C4H7ClN2Na2O4S (Imma): theory against experiment

### Volume
| source | value | notes |
|---|---|---|
| r2SCAN+rVV10 | 11.16 Å³/atom | calculated |
| lab | 11.69 Å³/atom | 290 K, diffraction |